When Ge₂ZrNbO₆ [Pmm2] is calculated with MACE-MPA-0 (machine-learned potential), the lowest optical phonon at the zone centre (negative if imaginary) is -161.8 cm⁻¹. When Pb2Sc2Se5 [P-3m1] is calculated with rev-vdW-DF2, the lowest optical phonon at the zone centre (negative if imaginary) is 34.22 cm⁻¹. We ran DFT-PBEsol on spinel ZnSc₂O₄ and found that its lowest optical phonon at the zone centre (negative if imaginary) is 110.2 cm⁻¹. When MgHgS2 [P-4m2] (-3.6% biaxial strain in the (001) plane) is calculated with DFT-PBEsol, the lowest optical phonon at the zone centre (negative if imaginary) is 41.86 cm⁻¹. When CoNi₂Fe [I4̄m2] is calculated with EAM (force field), the lowest optical phonon at the zone centre (negative if imaginary) is 192.8 cm⁻¹. When Si7Ge3Sn4 [R3m] is calculated with PET-OMAD-S (machine-learned potential), the lowest optical phonon at the zone centre (negative if imaginary) is 19.17 cm⁻¹. When Pb₂TeS [R3̄m] ((0001) plane strained biaxially by +1.5%) is calculated with DFT-r2SCAN, the lowest optical phonon at the zone centre (negative if imaginary) is -35.04 cm⁻¹. When Sr₃HfTi₂O₉ [P3̄m1] (+3% biaxial (0001) strain at constant perpendicular cell length) is calculated with DFT-PBEsol, the lowest optical phonon at the zone centre (negative if imaginary) is -128.1 cm⁻¹, the mean electronic relative permittivity is 5.660, the long-wavelength refractive index (mean over directions) is 2.379 and the birefringence (extraordinary less ordinary index) is -0.034. When LuIn₃ [Pm3̄m] (constrained to the LaIn₃ lattice) is calculated with vdW-DF-cx, the lowest optical phonon at the zone centre (negative if imaginary) is 64.94 cm⁻¹. We ran DFT-PBEsol on Ta₂O₅ [Cmmm] ((100) plane strained biaxially by +1%) and found that its lowest optical phonon at the zone centre (negative if imaginary) is -87.12 cm⁻¹, its mean electronic relative permittivity is 5.543 and its long-wavelength refractive index (mean over directions) is 2.354. As measured, unstrained Ta2O5 (phase not stated) has an electronic permittivity of 4.84 (from refractive index squared) and a refractive index of 2.24 (single crystal, at 514.5 nm). When wurtzite GaP ((101̄0) plane strained biaxially by +1%) is calculated with DFT-PBEsol, the lowest optical phonon at the zone centre (negative if imaginary) is 75.23 cm⁻¹. We ran Stillinger-Weber (force field) on Hg2Zn5S6Se [R3m] and found that its lowest optical phonon at the zone centre (negative if imaginary) is 26.33 cm⁻¹. We ran DFT-PBEsol on HfZrO4 [I-4m2] and found that its lowest optical phonon at the zone centre (negative if imaginary) is 127.1 cm⁻¹, its mean electronic relative permittivity is 4.308, its long-wavelength refractive index (mean over directions) is 2.076 and its birefringence (extraordinary less ordinary index) is -0.036. When wurtzite SiGe [P63mc] (+2% uniaxial strain along [1-100]) is calculated with DFT (LDA), the lowest optical phonon at the zone centre (negative if imaginary) is 69.59 cm⁻¹. We ran MACE-MPA-0 (machine-learned potential) on Ba₂LaAu₃O₇ [Pmmm] and found that its lowest optical phonon at the zone centre (negative if imaginary) is -176.0 cm⁻¹. We ran DFT-PBEsol on rutile SnO₂ ((001) plane strained biaxially by +1.2%) and found that its lowest optical phonon at the zone centre (negative if imaginary) is 113.9 cm⁻¹. We ran DFT-PBE on cubic RbZnF₃ and found that its lowest optical phonon at the zone centre (negative if imaginary) is 111.4 cm⁻¹, its mean electronic relative permittivity is 2.503, its long-wavelength refractive index (mean over directions) is 1.582 and its birefringence (extraordinary less ordinary index) is 0.000. In the lab, it shows a refractive index of 1.508 (powder, at 589 nm, grain immersion). When Fe₇Co [Immm] is calculated with MEAM (force field), the lowest optical phonon at the zone centre (negative if imaginary) is 70.15 cm⁻¹. We ran PET-OMat-S (machine-learned potential) on YAsGa₄Al₂N₈ [I4̄m2] and found that its lowest optical phonon at the zone centre (negative if imaginary) is 103.6 cm⁻¹. When Fe4CuNi2 [R-3m] is calculated with PET-OMat-S (machine-learned potential), the lowest optical phonon at the zone centre (negative if imaginary) is 105.8 cm⁻¹. When VNbC₂ [P6̄] is calculated with PET-OMat-S (machine-learned potential), the lowest optical phonon at the zone centre (negative if imaginary) is 155.2 cm⁻¹. We ran PET-OMat-S (machine-learned potential) on a 2D sheet of InTe (biaxial strain ε_∥ = +1%) and found that its lowest optical phonon at the zone centre (negative if imaginary) is 30.67 cm⁻¹. When Mg₂CdZn₃O₆ [Cm] (uniaxially strained by -0.75% along [001]) is calculated with DFT-r2SCAN, the lowest optical phonon at the zone centre (negative if imaginary) is 61.78 cm⁻¹, the mean electronic relative permittivity is 3.876 and the long-wavelength refractive index (mean over directions) is 1.969. We ran PET-MAD-S 1.6+D3(BJ) (machine-learned potential) on CuPt-ordered In₂PAs [R3m] (uniaxially strained by -1% along [0001]) and found that its lowest optical phonon at the zone centre (negative if imaginary) is 44.78 cm⁻¹. When InSnTe2 [P4/mmm] (+1% biaxial strain in the (001) plane) is calculated with DFT-PBEsol, the lowest optical phonon at the zone centre (negative if imaginary) is 29.29 cm⁻¹. When Pb₂HfZrO₆ [P4/mmm] is calculated with MACE-MPA-0+D3(BJ) (machine-learned potential), the lowest optical phonon at the zone centre (negative if imaginary) is -118.1 cm⁻¹. When GaAl₆P₇ [R3m] is calculated with MACE-MPA-0 (machine-learned potential), the lowest optical phonon at the zone centre (negative if imaginary) is 50.70 cm⁻¹. When Bi2RuFeO6 [C2/m] is calculated with MACE-MPA-0 (machine-learned potential), the lowest optical phonon at the zone centre (negative if imaginary) is -189.3 cm⁻¹. When SnGeSi₄ [Imm2] is calculated with DFT-PBEsol, the lowest optical phonon at the zone centre (negative if imaginary) is 72.48 cm⁻¹. We ran DFT-r2SCAN on HfNbN2 [P-6m2] (+2% uniaxial strain along [11-20]) and found that its lowest optical phonon at the zone centre (negative if imaginary) is 126.3 cm⁻¹. We ran PET-OMat-S (machine-learned potential) on Ti₂CrMoAl₁₂ [P4/mmm] and found that its lowest optical phonon at the zone centre (negative if imaginary) is 86.51 cm⁻¹. When a 2D sheet of TiSnSe₄ is calculated with DFT-PBEsol, the lowest optical phonon at the zone centre (negative if imaginary) is 13.70 cm⁻¹.